First-principles data

We ran GGA-PBE on TaNbCN (Pmm2) (superlattice with a 1 + 1 repeat) (remark: doubtful: it includes the strain energy of another functional's geometry) and found that its formation enthalpy is -0.73 eV/atom.
We ran GGA-PBE on CdNiS2 (P3m1) and found that its average DOS within approximately ±0.4 eV of the Fermi level is 0.672 states/eV per atom, its degree of spin polarisation around EF is -33.60 % and its maximum spin magnetic moment on a single atom is 0.896 μ_B.
When BaSrMnWO6 (F-43m) (superlattice with a 1 + 1 repeat) is calculated with RPBE, the magnetic moment is 0.48 μ_B/atom.
When RbLaHfZrO6 (Amm2) (superlattice with a 2 + 2 repeat) is calculated with GGA-PBE, the average distance d_avg from Hf to the 6 nearest atoms is 2.092 Å.
When a sheet of InGaSeTe (two layers, turned 180°, Se over Te) is calculated with rev-vdW-DF2 (remark: doubtful: the gap is so narrow that the bands may be crossed or inverted), the calculated Eg^dir is 0.046 eV.
We ran LDA on KTlPb2I6 (Amm2) (superlattice with a 1 + 1 repeat) and found that its CBM effective mass is 0.33 m_0.
When a 2D sheet of WS2 (parallel bilayer, S-on-S stacking) is calculated with PBE+D3(BJ), the unit cell dimension a is 3.156 Å, the average distance from each atom to its closest neighbor is 2.409 Å, the z_max − z_min of the atomic positions is 9.836 Å and the vertical separation of the two layer centers is 6.682 Å.
Experimentally, K2PtS2 (Immm) has a volume of 23.82 Å³/atom (diffraction). When K2PtS2 (Immm) is calculated with PET-MAD-S 1.6 (machine-learned potential), the V/N is 24.2 Å³ per atom.
When TaP2 (C2/m) is measured, the density is 8.41 g/cm³ (NbAs2 type) and a = 8.869, b = 3.269, c = 7.499 Å (single crystal, single-crystal X-ray diffraction, on the paper's own axes). We ran GGA-PBE on TaP2 (C2/m) and found that its density is 8.361 g/cm^3, its average distance from each atom to its closest neighbor is 2.467 Å, its unit cell dimension a is 8.905 Å, its unit-cell edge length b is 3.292 Å, its lattice parameter c is 7.547 Å and its angle between the a and c axes of the conventional cell is 119.3 deg.
We ran PW91 on ordered PdGe0.5Si0.5 (Pmn21) and found that its average DOS within approximately ±0.4 eV of the Fermi level is 0.285 states/eV per atom.
We ran r²SCAN on a sheet of NbSe2 (remark: doubtful: it includes the strain energy of another functional's geometry) and found that its formation enthalpy is -0.97 eV/atom.
We ran PBE+D3(BJ) on a sheet of SnSeTe (two layers, turned 180°, Te over Se) and found that its unit cell dimension a is 3.924 Å, its average distance from each atom to its closest neighbor is 2.819 Å, its z_max − z_min of the atomic positions is 10.61 Å and its vertical separation of the two layer centers is 7.168 Å.
When a 2D sheet of HfS2 (parallel-stacked bilayer, S on top of Hf) is calculated with LDA, the conduction band minimum below the vacuum level is 5.54 eV.
Measurements on Al (Fm-3m) find a plasma energy of 12.5 eV (298 K, intraband Drude strength, optical) and a product of resistivity and mean free path of 7.6 10⁻¹⁶ Ω m² (single crystal, by Fuchs' model, residual resistivity against thickness). We ran LDA on Al (Fm-3m) and found that its average DOS within approximately ±0.4 eV of the Fermi level is 0.398 states/eV per atom, its intraband plasma frequency ωp (isotropic average) is 12.63 eV and its product of resistivity and electron mean free path, averaged over directions is 4.905 10⁻¹⁶ Ω m².
When ordered YTa0.5Nb0.5O4 (P2) (superlattice with a 1 + 1 repeat) is calculated with GGA-PBEsol, the density is 6.652 g/cm^3, the average distance from each atom to its closest neighbor is 1.973 Å, the unit cell dimension a is 5.098 Å, the unit-cell edge length b is 5.406 Å, the lattice parameter c is 5.283 Å and the angle between the a and c axes of the conventional cell is 96.48 deg.
In experiments on WB2 (P63/mmc), the band gap is 0 eV (metallic, no gap). When hP12-WB2 is calculated with GGA-PBE, the calculated band-gap energy is 0.00 eV.